rhombohedral LiCa2AgBr6 (R3) (same cell size and shape as LiCa2AgCl6) was studied in HSE06 hybrid DFT, where its computed direct gap Eg,dir equals 5.015 eV. Within CAM-B3LYP, orthorhombic GeSiO4 (Pmmm) is found to have a computed direct gap Eg,dir of 8.523 eV. K2Li3I5 (C2/m) (+1.8% shear strain between [001] and [010]) was studied in DD-RSH-CAM+SOC, where its computed direct gap Eg,dir equals 5.818 eV. Within r²SCAN+D3(BJ), rhombohedral Al2B3P4As (R3m) is found to have a computed direct gap Eg,dir of 1.690 eV. Within r2SCAN meta-GGA, Ca6ZrSe8 (Fm-3m) (+2.4% biaxial strain in the (111) plane, other dimensions held) is found to have a computed direct gap Eg,dir of 2.043 eV. Within r²SCANh+SOC, monoclinic Bi2Se3 (P2_1/m) ((100)-plane biaxial strain: -4.5%) is found to have a computed direct gap Eg,dir of 1.198 eV, a strain energy of 22.92 meV per atom and a mean in-plane stress (negative in compression) of -2.022 GPa. Experiment gives unstrained Bi2Se3 (rhombohedral, R-3m) a band gap of 0.3 eV (single crystal). Within HSE06 hybrid DFT, SnSi3O8 (P-4) is found to have a computed direct gap Eg,dir of 5.907 eV. Within HSE06 hybrid DFT, monoclinic CaTlSbBr2Cl4 (C2) (uniaxial strain ε = +3% along [001]) is found to have a computed direct gap Eg,dir of 3.924 eV. Within HSE06 hybrid DFT, tetragonal LiAcPH (P4/nmm) is found to have a computed direct gap Eg,dir of 1.265 eV. Within HSE06 hybrid DFT, orthorhombic ScGa2AlN4 (Pmm2) (uniaxial strain ε = +2% along [100]) is found to have a computed direct gap Eg,dir of 3.987 eV. Within HSE06 hybrid DFT, hexagonal RbGaGe (P6_3/mmc) (same cell size and shape as KGaGe) is found to have a computed direct gap Eg,dir of 0.992 eV. tetragonal Ba2GeO4 (I4/mmm) was studied in evGW@r²SCAN, where its computed direct gap Eg,dir equals 5.402 eV. trigonal Th2As2Se (P-3m1) was studied in DFT (PBEsol) (remark: doubtful: the gap is so narrow that the bands may be crossed or inverted), where its computed direct gap Eg,dir equals 0.376 eV. Within MN12-SX, rhombohedral Ga2TeS (R3m) (at 1 GPa) is found to have a computed direct gap Eg,dir of 1.329 eV. Within DD-RSH-CAM, KSnHI2 (P21/m) (on the lattice of KSnFI2) is found to have a computed direct gap Eg,dir of 3.649 eV. Within TASK, wurtzite BeSe (strained +4.5% in shear between [1-100] and [11-20]) is found to have a computed direct gap Eg,dir of 5.263 eV. Experiment gives unstrained BeSe (zincblende, F-43m) a smallest direct gap of 5.5 eV (direct gap at zone centre). rhombohedral Ba3Lu4O9 (R32) ((0001)-plane biaxial strain: +2%) was studied in vdW-DF-cx, where its computed direct gap Eg,dir equals 3.082 eV. As measured, unstrained Ba3Lu4O9 (R3) has a band gap of 5.64 eV (powder, diffuse reflectance). monoclinic Si4Ge3Sn (Pm) was studied in HSE06 hybrid DFT, where its computed direct gap Eg,dir equals 0.406 eV. Within HSEsol, tetragonal LuInN2 (I4_1/amd) is found to have a computed direct gap Eg,dir of 2.180 eV. Within M05-2X, hexagonal CsAlSi (P6_3/mmc) is found to have a computed direct gap Eg,dir of 2.227 eV. Within DSH, rhombohedral BaPdBi2O6 (R3) is found to have a computed direct gap Eg,dir of 2.976 eV. orthorhombic SbAsS2F2 (Pmn2_1) was studied in DFT-LDA, where its computed direct gap Eg,dir equals 1.253 eV. rhombohedral InGaN2 (R3m) ((0001)-plane biaxial strain: -1%) was studied in HSE06 hybrid DFT, where its computed direct gap Eg,dir equals 1.272 eV. Experimentally, In0.5Ga0.5N (alloy, wurtzite, P63mc) has a band gap of 1.75 eV (film, 295 K, optical absorption). Within HSE06 hybrid DFT, tetragonal Na2LiGaI4 (I4/mmm) is found to have a computed direct gap Eg,dir of 2.666 eV.